Simulation summary

| compound | symmetry | system | method | remark | result | observed |
|---|---|---|---|---|---|---|
| InGaAlP₃ | #156 | - | GFN1-xTB (tight binding) | - | bulk modulus K 71 GPa | - |
| MoAg₆ | #225 | cell parameters taken from MoHg₆ | DFT-PBEsol | - | spin polarisation of the electronic states near the Fermi level 1.85 % | - |
| ordered Mg₀.₇₅Zn₀.₂₅O | #221 | ε_biax = +2% in the (001) plane, all other strains zero | rigid-ion Morse (force field) | without LO-TO splitting | highest-frequency Γ mode without LO–TO splitting 632 cm-1 | - |
| SnSe2 | - | sheet | DFT-PBE | without LO-TO splitting | highest-frequency Γ mode without LO–TO splitting 253 cm-1 | - |
| LiNbCl₆ | #148 | - | DFT-PBEsol | - | lattice parameter along the a axis 6.152 angstrom; cell parameter along the c axis 16.74 angstrom; density 2.838 g/cm3; nearest-neighbor distance averaged over all atoms 2.377 angstrom; minimum distance from Nb to its nearest neighbors 2.352 angstrom; maximum first-shell Nb–neighbour separation r_max 2.352 angstrom | - |
| 6H-SiC | #186 | initial symmetry P63mc, configuration 2 | PBE+D3(BJ) | - | cell volume per atom 10.4 Å^3/atom | volume 10.36 Å³/atom (6-layer polytype, diffraction) |
| GaN | - | - | PBE0 | - | calculated VBM–CBM gap 4.13 eV | band gap 3.39 eV (2H, direct) |
| TaVO₅ | #11 | - | DFT (r2SCAN) | - | cell volume per atom 12.9 Å^3/atom | TaVO5 (Pnma): volume 16.19 Å³/atom (diffraction) |